First-principles data

| compound | space group | experimental value | method | remark | result |
|---|---|---|---|---|---|
| CaSnSe$_2$ | R-3m | - | r2SCAN+rVV10 | - | bulk modulus 54 GPa |
| spinel CoRh$_2$O$_4$ | - | ordered moment = 3.11 μB (cubic spinel, for Co, 4 K, neutron powder diffraction) | r2SCAN+U | - | max. atomic moment 2.48 μB; μ$_{0M}$ 0.00 T; energy advantage of parallel spin alignment over the best alternative arrangement -6 meV per magnetic atom |
| MnTi$_3$Se$_6$ (11-20) surface | R-3 | - | DFT (r2SCAN) | - | surface formation energy 0.51 J m⁻² |
| Bi$_3$In$_2$Se$_7$I | Pnma | - | r2SCAN+rVV10 | - | magnetic moment per atom 0.00 μB/atom |
| AlSiCN | Pmm2 | - | diffusion Monte Carlo on cohesion (with LDA's fixed nodes) | - | DMC atomization energy per atom 5.95 eV atom⁻¹ |
| CaPbAl$_4$O$_8$ | Imm2 | - | hybrid DFT (HSE06) | - | computed band gap E$_g$ 5.25 eV |
| alpha-GaPO4 | P3121 | density = 3.567 g/cm³ (trigonal) | DFT (r2SCAN) | - | ρ 3.55 g/cm^3; ΔE vs. competing phases -60 meV per atom; cohesive energy 5.24 eV atom⁻¹ |
| BaMnF5 | P212121 | - | derived from the RPA on the spins' coupling (on r2SCAN+U's orbitals) | too small to rank the orders | absolute total-energy difference between ferromagnetic order and the most favorable alternative spin ordering in the random-phase approximation 0.6 meV per magnetic atom |